First-principles data

[linear response in r2SCAN] RaAu [Pm-3m]: λep (r2SCAN) = 0.58
[linear response in r2SCAN] CaYTe2 [P4/nmm]: λep (r2SCAN) = 0.68
[linear response in r2SCAN] YB2C2 [P4/mbm]: λep (r2SCAN) = 0.49; vs experiment: electron–phonon coupling constant 0.4 (polycrystal, by McMillan's formula, McMillan formula with Tc = 1.0 K)
[linear response in r2SCAN] MgMo2N3 [P63/mmc]: λep (r2SCAN) = 0.40